{"formula": "CuTi", "sg": "Pmma", "measured": "CuTi (amorphous): Young's modulus 100 GPa", "xc": "GGA-PBEsol", "remark": "doubtful: it relaxed to a cell whose proportions differ from the given one's by over 8%", "mean density of states in a window of roughly ±0.2 eV centred on E_F [states/eV per atom]": 1.067, "average electron speed at the Fermi level [10⁵ m/s]": 2.837, "near-E_F spin polarization [%]": 1.47, "shear modulus (VRH average) [GPa]": 48.10, "Young's modulus (Voigt–Reuss–Hill average) [GPa]": 129.6, "highest spin magnetic moment among all atomic sites [μ_B]": 0.184}
{"formula": "Bi3AsS2Se4", "sg": "Cm", "xc": "r²SCAN+SOC", "remark": "doubtful: the gap is so narrow that the bands may be inverted", "hole conductivity effective mass (directional harmonic mean) [m₀]": 0.304}
{"formula": "Ga5PAs4", "sg": "R3m", "xc": "GGA-PBEsol", "C13 [GPa]": 33.96, "C33 [GPa]": 149.1, "C44 [GPa]": 39.93, "polycrystalline Poisson's ratio ν (Hill average)": 0.242, "theoretical Vickers hardness (H_v, empirical model) [GPa]": 6.801, "isotropic aggregate V_P [km/s]": 5.092}
{"formula": "Ru5NiPt2", "sg": "I4/mmm", "xc": "GGA-PBEsol", "remark": "without LO-TO splitting", "highest Γ-point phonon frequency [cm⁻¹]": 221}
{"formula": "ordered Sn0.125Si0.875C", "sg": "F-43m", "xc": "PET-OMAD-S (machine-learned potential)", "remark": "without LO-TO splitting", "highest Γ-point phonon frequency [cm⁻¹]": 817}
{"formula": "K3SbS3", "sg": "R3m", "xc": "r²SCAN", "average electron effective mass [m₀]": 0.81}
{"formula": "W5HfTa2", "sg": "Pmm2", "xc": "PET-OMAD-S (machine-learned potential)", "lowest q = 0 optical phonon frequency ν_opt (minus sign if imaginary) [cm⁻¹]": 99.52}
{"formula": "ZnAgPd2", "sg": "P4/mmm", "xc": "r²SCAN", "resistivity ρ at 300 K [micro-ohm cm]": 2.8}
{"formula": "hexagonal FeGe", "case": "-1.5% biaxial strain in the (10-10) plane", "measured": "unstrained FeGe (cubic B20, P213): highest zone-centre phonon 290 cm⁻¹ (single crystal, far-infrared reflectivity)", "xc": "MACE-MPA-0 (machine-learned potential)", "remark": "without LO-TO splitting", "highest Γ-point phonon frequency [cm⁻¹]": 339}
{"formula": "Cu2AuZn3", "sg": "P4/mmm", "xc": "GGA-PBEsol", "ΔH_f [eV atom⁻¹]": -0.13}
{"formula": "Sr2Au3Ga", "sg": "Pmm2", "xc": "PET-OMAD-S (machine-learned potential)", "bulk modulus K [GPa]": 54}
{"formula": "Ti4MoWAl6", "sg": "C2/m", "xc": "HISS", "isotropic aggregate V_P [km/s]": 6.542, "transverse acoustic velocity v_T in polycrystalline form [km/s]": 3.575, "θ_D^el [K]": 476.1}
{"formula": "ZrTiS4", "sg": "P2/m", "xc": "HSE06+D3(BJ)", "lowest q = 0 optical phonon frequency ν_opt (minus sign if imaginary) [cm⁻¹]": 91.33}
{"formula": "GaTl2AgF6", "sg": "P-3m1", "xc": "GGA-PBEsol", "remark": "doubtful", "hole conductivity effective mass (directional harmonic mean) [m₀]": 8.655}
{"formula": "Cs2VF4", "sg": "I4/mmm", "xc": "PET-OMat-S (machine-learned potential)", "volume per atom [Å³ per atom]": 20.2}
{"formula": "Mg4PbSeTe4", "sg": "I4/mmm", "case": "at 6 GPa", "xc": "r²SCAN", "remark": "doubtful", "static dielectric constant κ": 23.4}
{"formula": "RhNaK2H6", "sg": "P-3m1", "xc": "r²SCAN", "volume per atom [Å³ per atom]": 16.5}
{"formula": "Ba", "sg": "Im-3m", "case": "+1.5% biaxial strain in the (001) plane", "xc": "r²SCAN+D3(BJ)-ATM", "resistivity–mean free path product in the basal plane [10⁻¹⁶ Ω m²]": 24.64, "ρ_0λ along c [10⁻¹⁶ Ω m²]": 25.95, "E_strained − E_unstrained [meV per atom]": 1.188, "average in-plane normal stress (+ tensile, − compressive) [GPa]": 0.200}
{"formula": "YScV2O8", "sg": "I-4", "case": "-0.75% biaxial strain in the (001) plane", "xc": "GGA-PBEsol", "static dielectric constant κ": 21.0}
{"formula": "VPO5", "sg": "P4/nmm", "xc": "GW (G₀W₀@HSE06)", "calculated direct gap E_g,dir [eV]": 4.438}
{"formula": "ordered In0.25Al0.75Sb", "sg": "P-43m", "case": "at 1 GPa", "xc": "r²SCAN", "a [Å]": 6.234, "ρ_calc [g/cc]": 4.679, "average nearest-neighbour interatomic distance [Å]": 2.686, "distance from indium to the closest atom in its first coordination shell [Å]": 2.789, "longest In bond length in the first coordination shell [Å]": 2.789, "volumetric strain [%]": -1.800}
{"formula": "ZnRuLa", "sg": "P-6m2", "xc": "optB88-vdW", "ΔH_f [eV atom⁻¹]": -0.21}
{"formula": "SiGe3", "sg": "R3m", "case": "-1.5% biaxial strain in the (0001) plane", "xc": "r²SCAN", "lowest q = 0 optical phonon frequency ν_opt (minus sign if imaginary) [cm⁻¹]": 58.79}
{"formula": "ZnHf2", "sg": "I4/mmm", "xc": "r²SCAN", "volume per atom [Å³ per atom]": 19.5}
{"formula": "BaPtAs2O8", "sg": "C2/m", "xc": "GGA-PBEsol", "θ_D^el [K]": 308.5}
{"formula": "TaZrC2", "sg": "P4mm", "case": "on the lattice of TiTaC2", "xc": "r²SCAN", "ρ_ph(300 K) in the ab plane [micro-ohm cm]": 16.25, "ρ_c (phonon-limited, 300 K) [micro-ohm cm]": 12.03, "electron-phonon coupling constant λ": 0.533, "electron MFP at room temperature [nm]": 7.783}
{"formula": "hexagonal Ga2S3", "sg": "P61", "case": "-1% biaxial strain in the (11-20) plane", "measured": "unstrained Ga2S3 (Cc): band gap 2.8 eV", "xc": "HSEsol", "calculated band gap [eV]": 2.89}
{"formula": "Bi6Pt5Ca", "sg": "R32", "xc": "GGA-PBEsol", "remark": "doubtful: the cell and its end members may not have kept one structure", "mixing energy relative to CaBi and PtBi in the P63/mmc structure [meV per atom]": -1.397}
{"formula": "Be7CdS5Se3", "sg": "P3m1", "case": "+1% biaxial strain in the (0001) plane", "xc": "SevenNet-0 (machine-learned potential)", "volume per atom [Å³ per atom]": 17.0}
{"formula": "AlRu2", "sg": "P-3m1", "xc": "HSE", "remark": "not the ground state", "net magnetic moment μ [μB per atom]": 0.35}
{"formula": "4H-Au", "case": "started as P63/mmc", "xc": "HISS+SOC", "remark": "doubtful", "average electron speed at the Fermi level [10⁵ m/s]": 14.82}
{"formula": "Al5PAsSb3", "sg": "Imm2", "xc": "r²SCAN", "lowest q = 0 optical phonon frequency ν_opt (minus sign if imaginary) [cm⁻¹]": 58.06}